{"formula": "ferroelectric LiTaO3", "sg": "R3c", "case": "Cd substituting for Li, 1 in 8", "xc": "PBEsol", "computed largest gap near E_F [eV]": 3.411, "computed energy gap between occupied and unoccupied states [eV]": 0.000, "lab value": "undoped LiTaO3 (R3c): band gap = 4.71 eV (UV absorption edge)"}
{"formula": "WMo3S4Te4", "sg": "Cm", "xc": "BEEF-vdW", "computed largest gap near E_F [eV]": 0.554, "computed energy gap between occupied and unoccupied states [eV]": 0.554}
{"formula": "ordered In0.625Al0.375Sb", "sg": "Pm", "case": "neutral indium vacancy (VIn) (site 3 of 5), 32 atoms per supercell", "xc": "r2SCAN", "computed largest gap near E_F [eV]": 0.577, "computed energy gap between occupied and unoccupied states [eV]": 0.000}
{"formula": "MgSn2O5", "sg": "Cmc21", "case": "chlorine substituting for oxygen (ClO) (site 5 of 5), Cl doping level: 5%", "xc": "LDA", "computed largest gap near E_F [eV]": 1.656, "computed energy gap between occupied and unoccupied states [eV]": 0.000}
{"formula": "thenardite-type Cd2SiO4", "case": "neutral oxygen vacancy (VO), 28 atoms per supercell", "xc": "HSE06", "computed largest gap near E_F [eV]": 2.534, "computed energy gap between occupied and unoccupied states [eV]": 2.534}
{"formula": "W2Mo3S5Se5", "sg": "Cm", "case": "neutral Se-on-Mo antisite (next to 1 S and 5 Se), 30-atom cell", "xc": "r2SCAN+D3(BJ)", "computed largest gap near E_F [eV]": 0.360, "computed energy gap between occupied and unoccupied states [eV]": 0.108}
{"formula": "CaPdSeO6", "sg": "P312", "case": "neutral interstitial hydrogen atom (H_{i}), 27 atoms per supercell", "xc": "r2SCAN+D3(BJ)", "remark": "doubtful", "computed largest gap near E_F [eV]": 0.912}
{"formula": "LiBa4Sb3O12", "sg": "Im-3m", "xc": "HSE06", "computed largest gap near E_F [eV]": 3.505, "computed energy gap between occupied and unoccupied states [eV]": 3.505}
{"formula": "YScO3", "sg": "Pnma", "case": "Nb substituting for Y, 25% Nb", "xc": "r2SCANh", "computed largest gap near E_F [eV]": 3.168, "computed energy gap between occupied and unoccupied states [eV]": 1.857, "total magnetization of the cell [μB]": 2, "max. atomic spin moment m_s [μB]": 1.174, "lab value": "YScO3 (phase not stated): band gap = 5.8 eV (film, co-sputtered on Ge)"}
{"formula": "Sn2Si5Ge7", "sg": "I-4m2", "case": "indium substituting for tin (InSn), 1 out of 4", "xc": "HSE06", "computed largest gap near E_F [eV]": 0.231, "computed energy gap between occupied and unoccupied states [eV]": 0.000}
{"formula": "SrGa4O7", "sg": "C2/c", "case": "P substituting for O (site 1 of 4), 1 in 14", "xc": "HSE06", "remark": "doubtful: the k-mesh, or the interpolation on it, may be too coarse", "computed largest gap near E_F [eV]": 0.868, "total magnetization of the cell [μB]": 0.000, "max. atomic spin moment m_s [μB]": 0.000}
{"formula": "ordered CdS0.2Te0.8", "sg": "Cm", "xc": "HSE06", "computed largest gap near E_F [eV]": 1.398, "computed energy gap between occupied and unoccupied states [eV]": 1.398}
{"formula": "ZrF4", "case": "neutral Zr vacancy in a sheet, 40-atom cell", "xc": "optB88-vdW", "computed largest gap near E_F [eV]": 4.352, "computed energy gap between occupied and unoccupied states [eV]": 0.043}
{"formula": "ordered Cd0.375Zn0.625S0.75Te0.25", "sg": "P3m1", "xc": "optPBE-vdW", "computed largest gap near E_F [eV]": 0.287, "computed energy gap between occupied and unoccupied states [eV]": 0.287}
{"formula": "ordered In0.5Ga0.5S0.125Se0.875", "sg": "Cm", "case": "neutral indium vacancy (VIn) (site 2 of 4), 48 atoms per supercell", "xc": "HSE06+D3(BJ)", "computed largest gap near E_F [eV]": 0.768, "computed energy gap between occupied and unoccupied states [eV]": 0.000}
{"formula": "Ge3Si3N8", "sg": "Cc", "case": "neutral Si vacancy (site 1 of 3), 28-atom cell", "xc": "HSE06", "computed largest gap near E_F [eV]": 2.127, "computed energy gap between occupied and unoccupied states [eV]": 0.000, "total magnetization of the cell [μB]": 4, "max. atomic spin moment m_s [μB]": 0.705}